Computed values

Q: What does rev-vdW-DF2 give for GaSeCl (Pnnm)?
A: The net magnetic moment μ is 0.00 μB per atom.

Q: What does r2SCAN+rVV10 give for B₂O₃-I?
A: The net magnetic moment μ is 0.00 μB per atom.

Q: What does r2SCAN, of the electrons alone, at long wavelengths give for alpha-Ga₂O₃ (R3̄c)?
A: The refractive index n is 2.001 and the birefringence is 0.029.
Measurements on Ga2O3 (R-3c) find a refractive index of 2.01 (film, 269 nm, at 633 nm, spectroscopic ellipsometry).

Q: What does r2SCAN+D4 give for HfTiS₄ (P3̄m1)?
A: The calculated E_P at the smallest direct gap is 1.54 eV.

Q: What does PBEsol give for TaH (P4/nmm)?
A: The electron-phonon resistivity at 300 K is 11.4 uOhm cm.

Task: estimate the r2SCAN result for ScGa₃Al₂ (P3̄m1).
Answer: formation enthalpy -0.31 eV per atom

Q: What does r2SCAN+rVV10 give for RbFeSeS (Immm)?
A: The net magnetic moment μ is 0.00 μB per atom.

Task: estimate the r2SCAN result for AsPSe₃ (P3).
Answer: average volume per atom 25.3 Å³ per atom